DFT results

Task: estimate the r²SCAN+U result for CuO (P6222).
Answer: cell volume per atom 10 A^3/atom
As measured, CuO (C2/c) has a volume of 10.13 Å³/atom (diffraction).

Q: What does r2SCAN give for hexagonal CuS7SnY3 (P6_3)?
A: The cell volume per atom is 21 A^3/atom.

Q: What does r2SCAN give for tetragonal As4Ga2SiZn (I-4)?
A: The cell volume per atom is 22 A^3/atom.

Q: What does HSE06 give for orthorhombic Bi11La13O24Se12 (Amm2)?
A: The cell volume per atom is 19 A^3/atom.